Simulation summary

Q: What does r2SCAN, harmonic give for Zn₅O₄S (P6₃/mmc, no. 194)?
A: The minimum optical phonon frequency at q = 0 (r2SCAN, imaginary given as negative) is 31 cm^-1, the highest Γ-point phonon frequency without LO-TO splitting (r2SCAN) is 490 cm^-1, the lowest cell-doubling phonon frequency (r2SCAN, negative if imaginary) is -127 cm^-1, the wavenumber of the largest imaginary mode at the r²SCAN level (written as negative, 0 if absent) is -127 cm^-1 and the maximum phonon frequency (r2SCAN) is 495 cm^-1.

Task: estimate the r2SCAN, harmonic result for Mn₄B₄H (Pmm2, no. 25).
Answer: minimum optical phonon frequency at q = 0 (r2SCAN, imaginary given as negative) 182 cm^-1, highest Γ-point phonon frequency without LO-TO splitting (r2SCAN) 1211 cm^-1, lowest cell-doubling phonon frequency (r2SCAN, negative if imaginary) 105 cm^-1, wavenumber of the largest imaginary mode at the r²SCAN level (written as negative, 0 if absent) 0 cm^-1, maximum phonon frequency (r2SCAN) 1247 cm^-1 and average phonon frequency ⟨ω⟩ calculated with r2SCAN 499 cm^-1

Task: estimate the r2SCAN, harmonic result for 3R-copper(I) gallium oxide (element: Cu).
Answer: minimum optical phonon frequency at q = 0 (r2SCAN, imaginary given as negative) 133 cm^-1, highest Γ-point phonon frequency without LO-TO splitting (r2SCAN) 726 cm^-1, lowest cell-doubling phonon frequency (r2SCAN, negative if imaginary) 53 cm^-1, wavenumber of the largest imaginary mode at the r²SCAN level (written as negative, 0 if absent) 0 cm^-1, maximum phonon frequency (r2SCAN) 767 cm^-1 and average phonon frequency ⟨ω⟩ calculated with r2SCAN 350 cm^-1
Measurements on CuGaO2 (R-3m) find a highest zone-centre phonon of 729 cm⁻¹ (rhombohedral delafossite, Raman spectroscopy).

Q: What does r2SCAN+rVV10, harmonic give for SbAsO₄ (P2₁/m, no. 11)?
A: The minimum optical phonon frequency at q = 0 (r2SCAN, imaginary given as negative) is 39 cm^-1, the highest Γ-point phonon frequency without LO-TO splitting (r2SCAN) is 899 cm^-1, the lowest cell-doubling phonon frequency (r2SCAN, negative if imaginary) is -51 cm^-1, the wavenumber of the largest imaginary mode at the r²SCAN level (written as negative, 0 if absent) is -51 cm^-1 and the maximum phonon frequency (r2SCAN) is 944 cm^-1.